Bi₂Pb₂O₇ [Fd3̄m] was studied in DFT (PBEsol), where its hole eff. mass (directional harmonic avg.) equals 4.314 m0.
MnAg₅ [Amm2] was studied in r2SCAN meta-GGA (remark: not the ground state), where its enthalpy of formation equals 0.04 eV atom⁻¹.
HoIr₃Cu₂ [P6/mmm] (at the lattice parameters of HoCo₃Cu₂) was studied in r2SCAN meta-GGA, where its total magnetic moment per atom equals 0.74 μB per atom.
Ni₉AuSn₂ [P4/mmm] was studied in DFT (PBEsol), where its volumetric mass density equals 10.82 g/cm³, its mean nearest-neighbor separation equals 2.583 angstrom, its a-axis lattice constant equals 3.667 angstrom, its c-axis length equals 10.99 angstrom and its avg. NN distance at the Ni site (12 neighbors) equals 2.592 angstrom.
Within r2SCAN meta-GGA, Sc₃IrRhPb [P4mm] is found to have a D(E) averaged from about 0.4 eV below to about 0.4 eV above E_F of 0.498 states/eV per atom and an energy difference ΔE with respect to the I4/mmm arrangement having 100% dissimilar-atom pairs of 6.603 meV/atom.
Within MS-B86bl, CrRh₄ [I4/m] is found to have a total magnetic moment per atom of 0.37 μB per atom.
Ga₆PAs₅ [Cm] (ε_biax = -1% in the (010) plane) was studied in DFT (PBEsol), where its strain energy per atom equals 2.381 meV/atom and its mean in-plane stress (negative in compression) equals -1.600 GPa.
LaPb2 [Cmmm] was studied in SevenNet-l3i5 (machine-learned potential) (remark: doubtful: it relaxed to a cell whose proportions differ from the given one's by over 8%), where its atomic volume equals 31.9 Å³ per atom.
Within MACE-MPA-0 (machine-learned potential), CuAl₃P₂S₂ [P4̄m2] is found to have a softest optical mode frequency at q = 0 (negative if unstable) of 70.04 cm⁻¹.
Within vdW-DF3-opt1, La2MoO6 [Ccce] is found to have a computed band gap of 2.70 eV. As measured, La2MoO6 (I-42m) has a band gap of 3.65 eV (powder, absorption edge from reflection spectrum).
Within DFT (PBEsol), BAl4NAs4 [Imm2] is found to have an enthalpy of formation of -0.14 eV atom⁻¹.
Ta₂MoO₈ [Cmm2] was studied in r2SCAN meta-GGA, where its computed band gap equals 1.59 eV.
HgGeTeO6 [P312] was studied in r²SCAN-L, where its hole eff. mass (directional harmonic avg.) equals 1.006 m0.
Within r2SCAN meta-GGA, PdPtCu₂O₄ [P2/m] (-3% [001] uniaxial strain) (remark: doubtful: two programs disagree under PBEsol) is found to have an a-axis lattice constant of 5.264 angstrom and a unit-cell edge length b of 2.859 angstrom.
AgAu₂AsS₄ [Pmn2₁] was studied in DFT (PBEsol), where its atomic volume equals 21.5 Å³ per atom.
Within r2SCAN meta-GGA, VCrMnGe [F4̄3m] (remark: doubtful) is found to have a softest optical mode frequency at q = 0 (negative if unstable) of 219.9 cm⁻¹.
SrPdSn₄ [Cmcm] was studied in r2SCAN meta-GGA, where its enthalpy of formation equals -0.43 eV atom⁻¹.
Co3Ga [Cmcm] (spins ferromagnetic) was studied in r2SCAN meta-GGA, where its computed band gap equals 0.00 eV.
RbTiBr₃ [P6₃/mmc] was studied in rev-vdW-DF2, where its total magnetic moment per atom equals 0.27 μB per atom.
HfTi3O8 [Immm] (+1.6% uniaxial strain along [100]) was studied in PET-MAD-S 1.6 (machine-learned potential), where its atomic volume equals 11.0 Å³ per atom.
Y2Ni4In3 [P-3m1] was studied in HSE06 hybrid DFT, where its D(E) averaged from about 0.2 eV below to about 0.2 eV above E_F equals 0.368 states/eV per atom.
SnGeO₄ [I4̄] was studied in vdW-DF2, where its atomic volume equals 19.8 Å³ per atom.
Within AM05, MnIr₂Sn [Fm3̄m] is found to have a total magnetic moment per atom of 1.23 μB per atom.
Within DFT (PBEsol), Ge₅Si₇C₄ [Pm] is found to have an enthalpy of formation of 0.33 eV atom⁻¹.